Simulation summary

rock-salt zirconium mononitride, +3% (001) biaxial strain, out-of-plane dimension fixed | RPBE | density of states within about 0.2 eV of the Fermi level 0.367 states/eV per atom | mean Fermi velocity 9.287 10⁵ m/s | energy relative to the unstrained cell 37.67 meV/atom | mean in-plane stress, positive in tension 15.06 GPa
BN (P-6m2) | HSE03 | computed band gap 0.00 eV [observed: BN (hexagonal, P63/mmc): band gap = 5.95 eV (single crystal, direct, estimated from experiment)]
VMn₇C₂ (P4/mmm, tetragonal) | DFT-LDA (remark: doubtful) | computed band gap 0.00 eV
TaTi₂N₃ (P6̄m2, hexagonal) | DFT (PBE) | formation energy -1.32 eV per atom
ZrTiPt2Si4 (Pm), +0.75% biaxial strain in the (010) plane | PET-MAD-S 1.6 (machine-learned potential) | volume 15.2 Å³ per atom
caesium lithium tungstate (F4̄3m, cubic) | SevenNet-l3i5 (machine-learned potential) | longitudinal speed of sound in a polycrystal 3.384 km/s | transverse speed of sound in a polycrystal 1.665 km/s | elastic Debye temperature 196.1 K
cadmium(II) iodide, two-dimensional crystal, isotropic in-plane strain of +1% | HSEsol | computed smallest direct gap 3.678 eV
orthorhombic chromium orthovanadate (Cmcm, orthorhombic), ε_biax = +0.8% in the (010) plane | DFT (PBEsol) (remark: not the ground state) | lattice constant a 5.577 Å | lattice constant b 8.156 Å | lattice constant c 6.046 Å | density 4.032 g/cm³ | mean distance to the nearest neighbour 1.752 Å | shortest distance from O to its first shell of neighbours 1.664 Å [observed: CrVO4 (Cmcm): a = 5.589, b = 8.252, c = 5.993 Å (on the paper's own axes)]
Pb2InNbO6 (Amm2) | DFT (PBE) | volume 15.1 Å³ per atom
WPtSe₄ (P3m1, trigonal) | vdW-DF-cx (remark: doubtful: it includes the strain energy of another functional's geometry) | formation energy -0.25 eV per atom
AuInSTe (R3m, rhombohedral) | PET-OMAD-S (machine-learned potential) | volume 27.5 Å³ per atom
octalithium plumbate (R3̄, rhombohedral), +4.5% shear deformation between [11̄00] and [0001] | GLLB-SC | mean electron effective mass 0.86 electron masses